Computed values

We ran GGA-PBE on cubic Mo (#229) and found that its volume per atom is 15.9 Å3/atom. Measurements on it find a volume of 15.57 Å³/atom (diffraction).
We ran DFT-LDA on trigonal BGaP2 (#156) (+3.6% isotropic strain within the (0001) plane) and found that its volume per atom is 16.5 Å3/atom.